Calculated properties

Calculations on ZrZn₃ in Pm3̄m, cubic (on the lattice of TiZn3) with DFT-LDA yield a bulk modulus B of 199 GPa.
With MACE-MPA-0 (machine-learned potential), we obtain for WZ AlAs (on the lattice of GaAs) a bulk modulus B of 82 GPa. When unstrained AlAs (zincblende, F-43m) is measured, the bulk modulus is 77 GPa.
Calculations on IrCo3Si4 in R3 with DFT (PBE) yield a bulk modulus B of 226 GPa.
Calculations on Ru₂Co₃Al₅ in P6̄m2, hexagonal with SevenNet-0 (machine-learned potential) yield a bulk modulus B of 112 GPa.
Calculations on Ag3Cu3SnGe in Pmm2 with PET-OMat-S (machine-learned potential) yield a bulk modulus B of 89 GPa.
With MACE-MPA-0 (machine-learned potential), we obtain for Ti₅CN₄ in I4/m, tetragonal a bulk modulus B of 273 GPa.
Calculations on BeCdHgSe₃ in P3m1, trigonal with PET-OMat-S (machine-learned potential) yield a bulk modulus B of 49 GPa.
Calculations on Pb₂V₂O₇ in Fd3̄m, cubic with PET-MAD-S 1.6 (machine-learned potential) yield a bulk modulus B of 147 GPa.
Calculations on cinnabar-type HgTe with DFT-LDA yield a bulk modulus B of 36 GPa. When HgTe (zincblende, F-43m) is measured, the bulk modulus is 43 GPa.
Calculations on In3GaN4 in Pm with r²SCAN+SOC yield a bulk modulus B of 150 GPa.
With PET-OMat-S (machine-learned potential), we obtain for TiNbNi4Al2 in R-3m a bulk modulus B of 172 GPa.
With PET-OMat-S (machine-learned potential), we obtain for half-Heusler HfCoBi a bulk modulus B of 119 GPa.
Calculations on KCdWNbO6 in F-43m with PET-OMat-S (machine-learned potential) yield a bulk modulus B of 171 GPa.
Calculations on Ga₆PAs₂Sb₃ in Pm, monoclinic with DFT (PBEsol) yield a bulk modulus B of 60 GPa.
With DFT (PBE), we obtain for Ni a bulk modulus B of 196 GPa. Measurements on it find a bulk modulus of 183 GPa (fcc, polycrystal).
Calculations on LaYPt4Si4 in Cmmm with PET-OMAD-S (machine-learned potential) yield a bulk modulus B of 143 GPa.
Calculations on In₃Sn in Cmmm, orthorhombic with DFT (PBE) yield a bulk modulus B of 38 GPa.
With DFT (PBE), we obtain for Y₄As₂Se₃ in P6̄m2, hexagonal a bulk modulus B of 56 GPa.
With PET-OMat-S (machine-learned potential), we obtain for ordered NiGe₀.₂₅Si₀.₇₅ in Pm, monoclinic a bulk modulus B of 156 GPa.
With DFT (PBE), we obtain for ordered Ge₀.₅Si₀.₅C in I4̄2d, tetragonal a bulk modulus B of 192 GPa.
With MACE-MPA-0 (machine-learned potential), we obtain for NaAs in P4/mmm, tetragonal a bulk modulus B of 42 GPa.
Calculations on ZnTe in P6₄22, hexagonal with DFT (PBEsol) yield a bulk modulus B of 55 GPa. Experimentally, ZnTe (cubic ZnS type, F-43m) has a bulk modulus of 51 GPa (mean cation polyhedral modulus, equals crystal's by symmetry).
Calculations on HfCu₂Al in P4mm, tetragonal with PET-OMat-S (machine-learned potential) yield a bulk modulus B of 124 GPa.
With MACE-MPA-0 (machine-learned potential), we obtain for AlN in Fm3̄m, cubic (on the lattice of TiN) a bulk modulus B of 140 GPa. Experiment gives unstrained AlN (Fm-3m) a bulk modulus of 304 GPa (shock compression equation of state).
Calculations on SrCd₂F₆ in P3̄m1, trigonal with DFT (PBEsol) yield a bulk modulus B of 94 GPa.
Calculations on Ga₅AlN₄P₂ in P3m1, trigonal with PET-MAD-S 1.6 (machine-learned potential) yield a bulk modulus B of 139 GPa.
Calculations on TaCr₄CN₄ in P3m1, trigonal with MACE-MPA-0 (machine-learned potential) yield a bulk modulus B of 260 GPa.
Calculations on HgZn3Se4 in P3m1 with DFT (PBE) yield a bulk modulus B of 52 GPa.
With MACE-MPA-0 (machine-learned potential), we obtain for RuNiSi₄ in R3̄m, rhombohedral a bulk modulus B of 154 GPa.
With PET-OMat-S (machine-learned potential), we obtain for MoSiC₂ in P3m1, trigonal a bulk modulus B of 205 GPa.
Calculations on Ba₃Fe₂O₆ in I4/mmm, tetragonal with rigid-ion Morse (force field) yield a bulk modulus B of 96 GPa.
With PET-OMat-S (machine-learned potential), we obtain for FeCo₃Ni₃Ge in P4mm, tetragonal a bulk modulus B of 154 GPa.